First-principles data

Task: estimate the AM05 result for a neutral O monovacancy (VO) in MnO (space group R-3m) (28-atom supercell, Mn-rich conditions).
Answer: formation energy 1.61 eV

Task: estimate the DFT-PBE result for the (100) surface of Au3CuSn4 (space group C2/m) (5.5 Å film).
Answer: work function 4.53 eV

Task: estimate the DFT-PBE result for zinc-blende BP.
Answer: volume 11.8 Å³ per atom
As measured, it has a volume of 11.68 Å³/atom (diffraction).

Q: What does DFT (r2SCAN) give for a neutral O monovacancy (VO) (site 1 of 6) in gamma-WO3 (32-atom supercell, O-rich conditions) (remark: doubtful: it includes the strain energy of another functional's geometry)?
A: The formation energy is 4.78 eV.

Task: estimate the MACE-MPA-0 (machine-learned potential) result for P on the Se site (PSe) (site 2 of 3) in Hg2Mg2TeSe3 (space group R3m) (substitution level 1/12).
Answer: substitution energy 1.15 eV

Q: What does r²SCAN+D3(BJ) give for ZnSiN2 (space group P3m1)?
A: The mean electron effective mass is 0.27 electron masses.

Q: What does rev-vdW-DF2 give for Hf on the Ta site (HfTa) (site 2 of 3) in Nb3Ta3As2P4 (space group Cm) (11.1% Hf substitution)?
A: The density of states within about 0.4 eV of the Fermi level is 0.280 states/eV per atom.

Task: estimate the DFT (LDA) result for Ag8SO3 (space group F-43m).
Answer: volume 18.7 Å³ per atom

Q: What does rev-vdW-DF2 give for a 2D sheet of SnGeSe2 (space group P21/m) (2-layer)?
A: The cleavage energy is 0.44 J/m².

Q: What does DFT (r2SCAN) give for the (110) surface of zinc-blende GaP (space group F-43m) (7.8 Å film)?
A: The electron affinity is 4.08 eV.
As measured, it has an electron affinity of 3.45 eV (single crystal, (110) face, cleaved surface, approximate preliminary value, photoemission).

Task: estimate the DFT-PBE result for Ni on the Cu site (NiCu) in TlCu2Te2 (space group I4/mmm) (substitution level 1/10) (remark: doubtful).
Answer: lattice constant c 15.70 Å

Q: What does revPBE+D3(BJ) give for a sheet of Sb4S5Se (space group Cm) (1 layer) (remark: doubtful)?
A: The electron affinity is 4.53 eV.

Q: What does DFT (r2SCAN) give for B3 AlAs(110) (t_film = 4.1 Å)?
A: The electron affinity is 3.64 eV.
In the lab, AlAs (F-43m) shows an electron affinity of 3.5 eV (approximate value).

Q: What does DFT-PBE give for neutral interstitial Pt (Pt_i) in PtCdF6 (space group R-3) (32-atom simulation cell)?
A: The largest shift of a host atom is 1.580 Å.

Task: estimate the DFT-PBE result for a neutral S monovacancy (VS) in a sheet of MoSTe (biaxial strain ε∥ = +1%, cell size 36 atoms) (remark: doubtful).
Answer: electron affinity 3.70 eV

Q: What does MACE-MPA-0+D3(BJ) (machine-learned potential) give for P on the O site (PO) in MgO (space group I4/mmm) (biaxial ε∥ = +0.8% on (001), doping level 1/27)?
A: The substitution energy is 8.63 eV.

Q: What does HSE03 give for cubic AlN (space group F-43m)?
A: The calculated widest gap near the Fermi level is 4.306 eV and the calculated gap between filled and empty levels is 4.306 eV.
In experiments on it, the band gap is 5.4 eV (zincblende, 0 K).

Task: estimate the DFT (r2SCAN) result for AlAg(11-20) (space group P-6m2) (t_film = 8.9 Å).
Answer: calculated band gap 0.00 eV

Q: What does DFT-PBEsol give for a neutral Ni monovacancy (VNi) in NiPtFe6 (space group P4/mmm) (32-atom simulation cell)?
A: The density of states within about 0.4 eV of the Fermi level is 1.029 states/eV per atom, the spin polarisation near the Fermi level is -45.93 %, the net spin moment of the cell is 67.59 μB and the largest spin moment on one atom is 2.742 μB.

Task: estimate the PET-OMat-S (machine-learned potential) result for a neutral Al-on-P antisite in zinc-blende AlP (space group F-43m) (32-atom cell, P-rich).
Answer: formation energy 5.38 eV

Task: estimate the DFT-PBEsol result for a neutral Ti-on-Hf antisite (TiHf) in TiHfO4 (space group P21/m) (24-atom simulation cell).
Answer: mean outward shift of the defect site's first shell of neighbours -0.092 Å and largest shift of a host atom 0.157 Å

Task: estimate the PET-OMAD-S (machine-learned potential) result for HgMg3Zn2S4Se2 (space group Cm).
Answer: shear modulus (Hill average) 12.13 GPa, Young's modulus (Hill average) 34.03 GPa, highest zone-centre vibration of the computed cell 355.3 cm⁻¹, energy of mixing from HgZn5S4Se2 and HgMg5S4Se2 in the Cm structure 10.96 meV/atom, Poisson's ratio (Hill average) 0.402 and longitudinal speed of sound in a polycrystal 4.216 km/s

Task: estimate the DFT (r2SCAN) result for a neutral Cr monovacancy (VCr) (4-fold site) in Cr2F5 (space group C2/c) (28-atom simulation cell).
Answer: net spin moment of the cell 22 μB and largest spin moment on one atom 3.054 μB

Q: What does MACE-MPA-0 (machine-learned potential) give for a neutral S monovacancy (VS) (site 4 of 6) in Nb2S3Se (space group P3m1) (36-atom host supercell, chemical potentials taken from the elemental phases) (remark: doubtful: it includes the strain energy of another functional's geometry)?
A: The formation energy is 2.28 eV.

Q: What does DFT (r2SCAN) give for δ′-Ti2N(001) (t_film = 6.6 Å)?
A: The calculated band gap is 0.00 eV.

Task: estimate the RPBE result for WGe2(110) (space group I4/mmm) (t_film = 11.7 Å).
Answer: density of states within about 0.2 eV of the Fermi level 0.582 states/eV per atom

Task: estimate the WC result for the (001) surface of Zr (space group Fm-3m) (8.9 Å film).
Answer: density of states within about 0.2 eV of the Fermi level 1.925 states/eV per atom

Q: What does PET-MAD-S 1.6+D3(BJ) (machine-learned potential) give for SrBa3H6N2Se12 (space group P-6)?
A: The highest zone-centre vibration of the computed cell is 2379 cm⁻¹.

Task: estimate the DFT (r2SCAN) result for CrNaSe2(11-20) (space group R-3m) (t_film = 5.6 Å).
Answer: calculated band gap 0.00 eV

Task: estimate the DFT-PBEsol result for In substituting for Sn in ilmenite-type MgSnO3 (space group R-3) (1 in 8).
Answer: lattice constant a 5.289 Å, lattice constant c 14.12 Å, mean distance from the doped site to its 6 nearest neighbours 2.168 Å and change in volume per atom 0.478 %

Task: estimate the PBE+D3(BJ) result for a 2D sheet of BiSbSeTe2 (space group C2/m) (2-layer).
Answer: electron affinity 4.45 eV

Task: estimate the DFT-PBE result for a thin (111)-oriented layer of MgLa3 (slab thickness of about 12 Å).
Answer: density of states within about 0.2 eV of the Fermi level 1.436 states/eV per atom